Crystal & Space group & Case & Functional & Remark & Result & experiment \\
\hline
rock salt strontium selenide & Fm-3m & - & PET-MAD-S 1.6 (machine-learned potential) & - & formation energy per atom -2.4 eV per atom & formation enthalpy = -385.8 kJ/mol (298 K) \\
CdZnTe2 & R3m & -2.25% biaxial strain in the (0001) plane & MACE-MPA-0 (machine-learned potential) & - & cell volume per atom 32 Å³ per atom & - \\
rhombohedral ordered LiTa0.5Nb0.5O3 & R-3 & - & PET-OMat-S (machine-learned potential) & - & cell volume per atom 11 Å³ per atom & - \\
cubic SiC7 & P-43m & - & LAK & - & harmonic average of the effective mass of holes over crystal directions 0.393 m_e & - \\
naquite (iron monosilicide) & - & +0.8% [111] uniaxial strain & r2SCAN & - & lowest zone-center optical phonon frequency (negative if imaginary) 230.6 cm-1 & - \\
orthorhombic ordered Zr0.125Ti0.875Si & Amm2 & under biaxial strain of -2.4% in the (100) plane & PET-OMAD-S (machine-learned potential) & - & cell volume per atom 14 Å³ per atom & - \\
orthorhombic Sn2SrPbO6 & Pmm2 & - & PBE & - & theoretical density 7.395 g/cc; mean distance to the closest neighbouring atom 2.173 Å; a-axis lattice constant 4.120 Å; b lattice parameter 8.256 Å; unit-cell parameter c 4.147 Å; average distance from the Sn site to its 6 nearest neighbors 2.072 Å & - \\
orthorhombic Cu2AgCo & Pmm2 & -1.6% [001] uniaxial strain & PBEsol & - & near-Fermi-level density of states (DOS, window half-width ≈ 0.2 eV) 0.901 states/eV per atom; mean carrier speed at the Fermi energy 2.901 10⁵ m/s; spin polarization near EF -62.67 %; maximum local spin moment 1.599 μB; strain energy 1.915 meV/atom & - \\
tetragonal PtW & P4/nmm & - & LDA & - & lowest zone-center optical phonon frequency (negative if imaginary) 51.73 cm-1 & - \\
NaFeAs & P4/nmm & -3% biaxial strain in the (001) plane & r2SCAN & - & maximum local spin moment 2.451 μB & NaFeAs (P4/nmm): ordered moment = 0.1 μB (for Fe, roughly, in the orthorhombic phase that forms on cooling) \\
GeSi3C4 & Pmm2 & - & r²SCAN+rVV10 & - & formation energy per atom 0.5 eV per atom & - \\
tetragonal ordered Mg0.75Zn0.25O & I4/mmm & - & rigid-ion Morse (force field) & - & E − E(P4/mmm ordering) -0.018 meV/atom & - \\
LaPt5 & P6/mmm & +0.8% uniaxial strain along [1-100] & PET-OMAD-S (machine-learned potential) & - & cell volume per atom 18 Å³ per atom & unstrained LaPt5 (P6/mmm): volume = 18.42 Å³/atom (diffraction) \\
orthorhombic BiFeI & Pmn21 & - & PBE & - & maximum local spin moment 1.964 μB & - \\
SrCaHf2O6 & P4/mmm & - & LDA & - & cell volume per atom 13 Å³ per atom & - \\
monoclinic ordered Zn3Mo0.5W0.5N4 & Pm & under biaxial strain of +1.5% in the (010) plane & r2SCAN & - & calculated Eg 2.5 eV & - \\
ZnSiBr6 & - & two-dimensional (2D) nanosheet & PBE & - & E_vac − E_VBM 6.8 eV & - \\
orthorhombic Pt2CoNi & Cmmm & under biaxial strain of -1% in the (010) plane & PBEsol & - & cell volume per atom 13 Å³ per atom & - \\
cubic Sn2BiKO6 & Fm-3m & - & PBE & - & calculated Eg 1.2 eV & - \\
orthorhombic Mo3Nb & Cmmm & - & SevenNet-l3i5 (machine-learned potential) & - & B0 242 GPa & - \\
PbSnNb2O6 & P4/mmm & +1.6% biaxial strain in the (100) plane & MACE-MPA-0 (machine-learned potential) & - & cell volume per atom 14 Å³ per atom & - \\
rhombohedral CdTi & R-3m & - & PBEsol & - & cell volume per atom 18 Å³ per atom & CdTi (P4/nmm): volume = 18.88 Å³/atom (diffraction) \\
trigonal SnZrHfS6 & P3m1 & under biaxial strain of +2% in the (0001) plane & PBE+D3(BJ) & - & a-axis lattice constant 3.706 Å; unit-cell parameter c 17.07 Å; theoretical density 4.751 g/cc; mean distance to the closest neighbouring atom 2.574 Å; minimum first-shell distance around Zr 2.569 Å; largest Zr–ligand distance in the first coordination shell 2.571 Å & - \\
rhombohedral ordered Mg0.125Zn0.125Hg0.75Se0.125S0.125Te0.75 & R3m & under biaxial strain of +0.75% in the (0001) plane & PBEsol & - & strain energy 0.726 meV/atom; average in-plane normal stress (+ tensile, − compressive) 0.519 GPa & - \\
monoclinic NaHTeO4 & P21/c & - & r2SCAN & doubtful & harmonic average of the effective mass of holes over crystal directions 4.832 m_e & - \\
orthorhombic InB6As7 & Fmm2 & - & PBE+D3(BJ) & - & formation energy per atom 0.5 eV per atom & - \\
tetragonal SnZrBa2O6 & P4/mmm & at 8 GPa & GLLB-SC & - & calculated Eg 5.3 eV & BaZr0.5Sn0.5O3 (alloy, Pm-3m) at ambient pressure: band gap = 4.2 eV (UV-vis diffuse reflectance at room temperature) \\
trigonal Ti2PbSiO8 & P3m1 & - & PBEsol & - & formation energy per atom -2.3 eV per atom & - \\
C54 titanium disilicide & - & under biaxial strain of -1.5% in the (010) plane & SevenNet-l3i5 (machine-learned potential) & - & strain energy 7.412 meV/atom; average in-plane normal stress (+ tensile, − compressive) -5.774 GPa & - \\
CdHgZn2S4 & P3m1 & -2% biaxial strain in the (0001) plane & PBE & - & strain along the (0001) plane normal 1.387 % & - \\
hexagonal FeMnGe & P63/mmc & under biaxial strain of +0.5% in the (0001) plane & PBEsol & - & a-axis lattice constant 4.063 Å; unit-cell parameter c 4.941 Å; theoretical density 8.625 g/cc; mean distance to the closest neighbouring atom 2.387 Å; minimum first-shell distance around Fe 2.346 Å; largest Fe–ligand distance in the first coordination shell 2.651 Å & unstrained FeMnGe (Ni2In type, P63/mmc): a = 4.104, c = 5.224 Å \\
antifluorite magnesium stannide & - & at 3 GPa & r2SCAN & - & melting point 1103 K & Mg2Sn (Fm-3m) at ambient pressure: melting point = 795 °C \\